First-principles data

barium manganese arsenide (BaMn2As2) (No. 139), +1% isotropic strain within the (001) plane by LAK => largest spin moment on one atom 3.846 μB [expt.: unstrained BaMn2As2 (ThCr2Si2 type, I4/mmm): ordered moment = 3.9 μB (for Mn)]
Mn2PCl (No. 99) by vdW-DF-cx => largest spin moment on one atom 3.575 μB
Ti2V2Pt4B7 (No. 139) by PBE => largest spin moment on one atom 0.000 μB
Li6NiCl8 (No. 225) by LDA => largest spin moment on one atom 1.376 μB
LiCr3O8 (No. 58) by r²SCAN+rVV10 (remark: not the ground state) => largest spin moment on one atom 2.300 μB
Eu2ZnB6O12 (No. 148) by PBE+U => largest spin moment on one atom 6.740 μB
MnS2 (Pnnm), +3% biaxial strain in the (001) plane by RPBE => largest spin moment on one atom 1.476 μB [expt.: unstrained MnS2 (Pa-3): ordered moment = 5 μB (for Mn, 4.2 K)]
PbVO3 (No. 99) by PBEsol => largest spin moment on one atom 0.889 μB